First-principles data

Task: estimate the HSE06@PBE result for HfZrO4 (HZO) (P-4m2).
Answer: calculated energy gap 6.3 eV

Q: What does DFT-LDA give for HfPtS4 (P2/m) (+1.5% biaxial strain parallel to (100))?
A: The calculated energy gap is 0.6 eV.

Q: What does HSE06 hybrid DFT give for SbB3N4 (Pmm2) (at 1.5 GPa)?
A: The calculated energy gap is 0.0 eV.

Experiment gives ZnAl2S4 (Fd-3m) a band gap of 3.42 eV (spinel).
Q: What does HSE06@PBE give for ZnAl2S4 (zinc thioaluminate) (Fd-3m)?
A: The calculated energy gap is 3.4 eV.

Task: estimate the GGA-PBEsol result for a two-dimensional (2D) nanosheet of Pt2SSe3 (both in-plane lattice constants changed by +4.8%).
Answer: calculated energy gap 1.0 eV

Task: estimate the DFT-LDA result for ZrSiC2 (Cm) (-3% uniaxial strain along [001]) (remark: doubtful: the gap is so narrow that the bands may be crossed or inverted).
Answer: calculated energy gap 0.1 eV

Task: estimate the r2SCAN meta-GGA result for Ba2AlTaSe6 (P4/mmm).
Answer: calculated energy gap 0.0 eV

Task: estimate the DFT-LDA result for CSi11 (C222).
Answer: calculated energy gap 0.0 eV

Task: estimate the HSE06@PBE result for In2ClI (Amm2) (uniaxial [010] strain of +1.5%, laterally clamped).
Answer: calculated energy gap 1.4 eV

Task: estimate the B3LYP result for K4ZrCO6 (Imm2).
Answer: calculated energy gap 5.1 eV

Task: estimate the GGA-PBEsol result for TaNbO4 (Pmmm) (uniaxial [010] strain of +1%, laterally clamped).
Answer: calculated energy gap 0.0 eV

Q: What does DFT-LDA give for CoAuSe4 (P21/c) (-1% biaxial strain parallel to (001))?
A: The calculated energy gap is 0.0 eV.

Task: estimate the rVV10 result for Co2NiIn (I4/mmm) (+2.4% biaxial strain parallel to (001)).
Answer: calculated energy gap 0.0 eV

Q: What does r2SCAN meta-GGA give for Na2NI (P-6m2)?
A: The calculated energy gap is 0.0 eV.

Measurements on unstrained SnO2 (rutile, P42/mnm) find a band gap of 3.8 eV (powder, UV-vis-NIR diffuse reflectance).
Q: What does GW (G0W0@PBE) give for cassiterite (tin dioxide) (+1.5% biaxial strain parallel to (001))?
A: The calculated energy gap is 1.8 eV.

Q: What does GGA-PBEsol give for CoNiIn5Sn (P4mm) (at 1.5 GPa)?
A: The calculated energy gap is 0.0 eV.

Q: What does HSE06@PBE give for HfSiC2 (Cm) ([001]–[010] shear strain: +1.2%)?
A: The calculated energy gap is 1.5 eV.

Task: estimate the GGA-PBEsol result for Zn3SnSSe2Te (Pmm2).
Answer: calculated energy gap 0.0 eV

Q: What does PW91 give for RuCoSi4 (P4/mmm) (at 4 GPa)?
A: The calculated energy gap is 0.0 eV.

Q: What does AM05 give for Zn2SnGeO6 (R3)?
A: The calculated energy gap is 1.5 eV.

Q: What does GGA-PBE give for alpha-magnesium hydride (P42/mnm) (at 4 GPa)?
A: The calculated energy gap is 3.8 eV.

In experiments on Ba2ZrTiO6 (alloy, Pm-3m), the band gap is 3.3 eV (diffuse reflectance).
Q: What does LDA (VWN) give for Ba2ZrTiO6 (Fm-3m)?
A: The calculated energy gap is 2.3 eV.

Q: What does r2SCAN meta-GGA give for ZnIn2SiO6 (R-3) (+3% biaxial strain parallel to (0001))?
A: The calculated energy gap is 1.7 eV.

Task: estimate the GGA-PBEsol result for Sr4RhSbO8 (C2/m) (ε_[010] = +2.25%, uniaxial).
Answer: calculated energy gap 0.0 eV